DFT results

Within DFT (PBEsol), InAlN₂ (P4/mmm) is found to have a bulk modulus of 212 GPa.

Within DFT (PBEsol), Y3Sn6N11 (P4bm) (on the lattice of Y3Ge6N11) is found to have a calculated smallest direct gap of 0.847 eV.

Within DFT (PBE), Al3PAs2 (I-4m2) is found to have a lowest optical phonon at the zone centre (negative if imaginary) of 92.20 cm⁻¹ and a mean electronic relative permittivity of 9.064.

Within MACE-MPA-0 (machine-learned potential), HfTi₃N₄ (Pm3̄m) is found to have a formation energy of -1.77 eV/atom.

Within DFT (PBE), CuPt-ordered InGaSb₂ (biaxially strained by +2.4% in the (0001) plane) is found to have a strain normal to the (0001) plane of -1.251 %.

Within PET-MAD-S 1.6 (machine-learned potential), GaAl₂As₃ (Cmcm) (under an applied pressure of 6 GPa) (remark: doubtful: it relaxed to a cell whose proportions differ from the given one's by over 8%) is found to have a volume of 20.5 Å³/atom.

Within DFT (PBE), NiPt₃Pd₂Au₂ (Fmm2) (under biaxial strain of +2.25% in the (010) plane, other dimensions fixed) is found to have a density of states within about 0.2 eV of the Fermi level of 1.406 states/eV per atom, a spin polarisation near the Fermi level of -45.33 %, a largest spin moment on one atom of 0.883 μB and a mean in-plane stress, positive in tension of 8.424 GPa.

Within DFT (r2SCAN), Zn₆SeTe₅ (Cmmm) is found to have a formation energy of -0.26 eV/atom.

In experiments on Cu2S (P43212), the volume is 15.02 Å³/atom (diffraction). copper(I) sulfide (Pn3̄m) was studied in DFT (PBEsol), where its volume equals 19.3 Å³/atom.

Within DFT (PBEsol), a freestanding sheet of TiVSe₂Te₂ (strained -2% along both in-plane axes) is found to have a density of states within about 0.2 eV of the Fermi level of 0.612 states/eV per atom, a spin polarisation near the Fermi level of 29.69 %, a largest spin moment on one atom of 1.035 μB, an energy relative to the unstrained cell of 6.788 meV/atom and a mean in-plane stress, positive in tension of -1.549 N/m.

zinc-blende TiC (F-43m) was studied in optB88-vdW (remark: doubtful), where its hole mass (harmonic mean over directions) equals 1.024 m_e.

In experiments on unstrained AsF5 (P63/mmc), the volume is 15.42 Å³/atom (diffraction). arsenic pentafluoride (I4/m) (biaxially strained by +0.8% in the (001) plane) was studied in PBE+D3 (remark: doubtful: it relaxed to a cell whose proportions differ from the given one's by over 8%), where its volume equals 12.5 Å³/atom.